Computed values

HSE06+BSE run on Tl2CdTiO4 in I-4 finished: reflectance at 589 nm = 19.32 %, real part of the complex refractive index at 589 nm = 2.568
MACE-MPA-0+D3(BJ) (machine-learned potential) run on elpasolite Cs2NaLaCl6 in Fm-3m, Ca substituting for Na, 1 in 4 finished: substitutional energy = -1.04 eV
MACE-MPA-0 (machine-learned potential) run on Sc4Co3Ge in P4/mmm finished: volume = 16.1 Å3/atom
HSE06+D3(BJ) run on Pt5Se7Te3 in #156 finished: electronic density of states near the Fermi level (within about 0.4 eV) = 0.223 states/eV per atom
hybrid DFT (HSE06) run on ZrTe3, neutral missing zirconium atom (v(Zr)) in a sheet, 32-atom cell (remark: doubtful) finished: work function Φ = 5.13 eV
DFT (r2SCAN) run on Si2CGe in #35 finished: lattice constant a = 6.996 Å, lattice parameter b = 14.04 Å, unit cell dimension c = 4.899 Å
TASK run on AuCs2H5(100) surface in #107, 6.2 Å film finished: VBM depth below vacuum = 2.98 eV
hybrid DFT (HSE06) run on Nb2Ta2Ti(110) surface in #12, 8.7 Å film finished: work function Φ = 3.90 eV
r2SCAN+SOC run on Sc2AsSe(11-20) surface in #166, 7.6 Å film (remark: doubtful: it includes the strain energy of another functional's geometry) finished: surface energy γ = 1.23 J/m^2
PET-MAD-S 1.6 (machine-learned potential) run on CdCu2SiSe4 in #39 finished: modulus of rigidity (Hill average) = 19.21 GPa, polycrystalline Young's modulus (Hill) = 51.79 GPa, highest Γ-point phonon frequency of the simulation cell = 409.3 1/cm, Poisson's ratio νH in the Hill approximation = 0.348, aggregate compressional wave velocity VP = 3.946 km/s, isotropic aggregate VS = 1.904 km/s
r2SCAN+rVV10 run on NiCu5 in P-3m1, (10-10) surface, 8.7 Å film finished: magnetic moment = 0.08 μB/atom
DFT (PBEsol) run on Ni3Ti3Ge2Si(10-10) surface in #189, 16.0 Å film finished: work function Φ = 3.80 eV
MACE-MPA-0 (machine-learned potential) run on BaSnCuSe3 in P21/m finished: lowest ω_opt(Γ) (< 0 if imaginary) = 36.83 1/cm
r2SCAN+D3(BJ)-ATM+SOC run on InPdRhY(110) surface in #216, 9.4 Å film finished: work function Φ = 3.64 eV
DFT (PBEsol) run on PtAuCu6 in P4/mmm, Fe substituting for Pt, 1 in 4 finished: electronic density of states near the Fermi level (within about 0.4 eV) = 0.385 states/eV per atom, spin polarization near the Fermi level = -29.70 %, net spin magnetization integrated over the cell = 2.649 μB, largest single-site spin moment (m_max) = 2.736 μB
DFT (PBEsol) run on Bi2Ca2SrBaS in #42 finished: electron band mass = 0.19 m_e
DFT (PBEsol) run on Sn2InAg(110) surface in #123, 9.3 Å film finished: electronic density of states near the Fermi level (within about 0.2 eV) = 0.434 states/eV per atom
hybrid DFT (HSE06) run on PtScMg(001) surface in #62, 4.1 Å film finished: calculated energy gap = 0.00 eV
OFR2 run on Ga2Pd3Ba in #191, cadmium on the gallium site (Cd(Ga)), 1 in 12 finished: electronic density of states near the Fermi level (within about 0.4 eV) = 0.321 states/eV per atom
hybrid DFT (HSE06) run on Ti5In2Sb in I4/mmm (remark: doubtful: it includes the strain energy of another functional's geometry) finished: ΔHf = -0.35 eV/atom
hybrid DFT (HSE06) run on BiHf4AsP2(11-20) surface in #187, 9.3 Å film finished: electronic density of states near the Fermi level (within about 0.2 eV) = 0.257 states/eV per atom
r2SCAN+SOC run on NbTbBa2O6 in #87 finished: magnetic moment = 0.60 μB/atom
DD-r2SCANH run on TaO2F in Ima2 finished: calculated maximum gap around the Fermi energy = 4.837 eV, calculated electronic gap between occupied and empty levels = 4.837 eV; vs measured: TaO2F (perovskite-type with empty A site, Pm-3m): band gap = 4.1 eV (powder, diffuse reflectance)
DFT (r2SCAN) run on Hf2MoNbO8 in #21 finished: volume = 13.6 Å3/atom